Computed values

Li3UO4 (Cmmm, No. 65) | PBEsol+U | maximum site-projected spin moment: 0.807 μB
C14H24N2NiO15P4 (C2/c, No. 15), at 2 GPa | mBEEF | maximum site-projected spin moment: 1.677 μB
CsRbMgCrH6 (P3m1, No. 156), spins alternating (10-10) planes | hybrid DFT (HSE06) | maximum site-projected spin moment: 1.984 μB
cubic CsMnCl3, +3% biaxial strain in the (001) plane | DFT-PBEsol | maximum site-projected spin moment: 4.336 μB | magnetocrystalline anisotropy per atom (positive favours an easy axis over an easy plane): -0.005 meV/atom | uniaxial magnetocrystalline anisotropy constant Ku (positive for easy axis): -0.033 MJ/m³ | orbital moment of the most magnetic element: 0.004 μB | ΔE vs. the undeformed cell: 8.440 meV/atom | average in-plane stress (tensile positive): 1.768 GPa
NiZrO3 (R-3, No. 148), on the lattice of NiTiO3 | DFT-PBEsol | maximum site-projected spin moment: 1.509 μB
V2SnPt2Se10 (Cm, No. 8) | HSE06+D3(BJ) | maximum site-projected spin moment: 1.730 μB
NiWO4 (P2/c, No. 13), spins 90° spiral | PBEsol+U | maximum site-projected spin moment: 1.799 μB | magnetic energy difference E − E(FM start): -2.952 meV per Ni atom; vs expt.: NiWO4 (P2/c): ordered moment 2.25 μB (for Ni, by neutron diffraction, on a single crystal)
VSn2O6 (P42/mnm) | DFT (r2SCAN) (remark: not the ground state) | maximum site-projected spin moment: 1.004 μB | median optical transition energy: 6.351 eV
Eu2CN2Cl2 (C2/m, No. 12) | DFT (LDA) | maximum site-projected spin moment: 7.003 μB
KNaPuCl6 (Cm, No. 8), +2% biaxial strain in the (001) plane | BEEF-vdW | maximum site-projected spin moment: 4.329 μB
InSnCrCl6 (P3), +4.5% shear strain between [1-100] and [11-20] | rVV10 | maximum site-projected spin moment: 2.702 μB | ΔE vs. the undeformed cell: 1.992 meV/atom | shear component of the stress tensor: 0.566 GPa
UAuCu4 (F-43m, No. 216), +2.4% uniaxial strain along [001], other dimensions held | DFT-PBEsol (remark: not the ground state; doubtful: a reported test of magnetic order or of stability may not show what is said of it) | maximum site-projected spin moment: 1.436 μB
Ag2MnI6 (Fm-3m, No. 225) | HSEsol | maximum site-projected spin moment: 3.997 μB
La2Fe2O3S2 (I4/mmm, No. 139), spins alternating (101) planes | hybrid DFT (HSE06) | maximum site-projected spin moment: 3.527 μB; vs expt.: La2Fe2O3S2 (anti-Sr2MnO2Mn2Sb2 type, tetragonal, I4/mmm): ordered moment 3.3 μB (for Fe, 1.8 K, neutron powder diffraction)
VCdBr4 (C2/m, No. 12), spins parallel | HSE06+D3(BJ) | maximum site-projected spin moment: 2.680 μB
PbCrF6 (R-3m, No. 166) | hybrid DFT (HSE06) | maximum site-projected spin moment: 2.023 μB
CrAs2Se6 (R3, No. 146), +1.6% biaxial strain in the (0001) plane | hybrid DFT (HSE06) | maximum site-projected spin moment: 3.017 μB
Lu3FeO6 (Cmc2_1, No. 36) | WC | maximum site-projected spin moment: 3.721 μB
LiMnAu2 (Fm-3m, No. 225), spins up-up-down-down | WC | maximum site-projected spin moment: 3.870 μB
PrSCl (P4/nmm, No. 129), +1.2% shear strain between [110] and [001] | hybrid DFT (HSE06) | maximum site-projected spin moment: 1.906 μB
PbMnZnF6 (P312) | TPSSh | maximum site-projected spin moment: 4.626 μB
LaFeO3 (R-3c, No. 167) | hybrid DFT (HSE06) | maximum site-projected spin moment: 4.247 μB; vs expt.: LaFeO3 (Pnma): ordered moment 4.6 μB (for Fe)
KSmSe2 (R-3m) | hybrid DFT (HSE06) | maximum site-projected spin moment: 5.225 μB
Fe2Ga2Se5 (P-3m1, No. 164), on the lattice of Fe2Ga2S5 | hybrid DFT (HSE06) | maximum site-projected spin moment: 3.536 μB